Formula & Symmetry & Case & Functional & Remark & Result & measured \\
\hline
cubic perovskite MgRbF3 & - & absolute temperature 600 K & r²SCAN & - & lattice thermal conductivity 2.9 W/(m K); isotopically pure lattice thermal conductivity 3.0 W/(m K); lattice thermal conductivity in 100 nm grains 2.6 W/(m K); lattice thermal diffusivity 0.98 mm²/s; isochoric heat capacity 2.99 MJ/(m³ K); heat capacity weighted anharmonic linewidth percent of frequency 5.6 & - \\
pyrite-type SnO2 & #205 & electrons in the conduction band & r²SCAN + spin-orbit coupling & - & Seebeck coefficient at 300 K (doping 1e+18 per cm³) -274 μV/K; Seebeck coefficient at 300 K (doping 1e+19 per cm³) -107 μV/K; Seebeck coefficient at 300 K (doping 1e+20 per cm³) -28 μV/K & - \\
rhombohedral Ge4Te3Se & #160 & - & r²SCAN & - & Frohlich coupling (hole) 0.13; Frohlich coupling (electron) 0.27 & - \\
monoclinic CuAg2F6 & #14 & - & r²SCAN & may be too low, without LO-TO splitting & highest phonon frequency 494 cm-1 & - \\
PbS & Pnma & - & r²SCAN+rVV10 & without LO-TO splitting & top optical phonon 262 cm⁻¹ & PbS (Fm-3m): highest zone-centre phonon 65 cm⁻¹ (at 300 K) \\
orthorhombic GaY3S6 & #36 & absolute temperature 300 K & r²SCAN & - & cubic forces at classical thermal displacements percent of harmonic 18; four phonon percent of heat carrying phonons scattering 4; tunnelling percent of conductivity 7 & - \\
tetragonal MoSi2 & - & - & HSE06 + spin-orbit coupling & - & undoped conductivity over relaxation time (a, 300 K) 83 ×10¹⁸ per Ω m s; undoped conductivity over relaxation time (a, 600 K) 84 ×10¹⁸ per Ω m s; undoped conductivity over relaxation time (a, 900 K) 84 ×10¹⁸ per Ω m s; undoped conductivity over relaxation time (c, 300 K) 110 ×10¹⁸ per Ω m s; undoped conductivity over relaxation time (c, 600 K) 110 ×10¹⁸ per Ω m s; undoped conductivity over relaxation time (c, 900 K) 110 ×10¹⁸ per Ω m s & - \\
spinel Zr3N4 & - & - & r²SCAN & - & mean phonon frequency (Zr) 202 cm-1; mean phonon frequency (N) 478 cm-1 & - \\
orthorhombic AlLaO3 & #63 & absolute temperature 300 K & r²SCAN & - & frequency below which heat is carried in 100 nm grains (50%) 67 cm-1; frequency below which heat is carried in 100 nm grains (90%) 322 cm-1 & - \\
hexagonal MoWSe3S & #187 & - & HSE & - & electronic permittivity 11.7; refractive index 3.42; birefringence 1.364; reflectance below the gap 0.300; electronic polarisability 22.3 Å³ per formula unit & - \\
K2PdBr4 & P4/mmm & - & r²SCAN & - & mean electronic permittivity 3.10; mean static permittivity 5.0; mean polar phonon 17 meV; mean phonon 14 meV & - \\
MnHfSb2O8 & Cmmm & - & r²SCAN+U & - & vibrational free energy (50 K) 69 meV/atom; vibrational free energy (100 K) 68 meV/atom; vibrational free energy (200 K) 60 meV/atom; vibrational free energy (298 K) 44 meV/atom; vibrational free energy (600 K) -38 meV/atom; vibrational free energy (1000 K) -202 meV/atom & - \\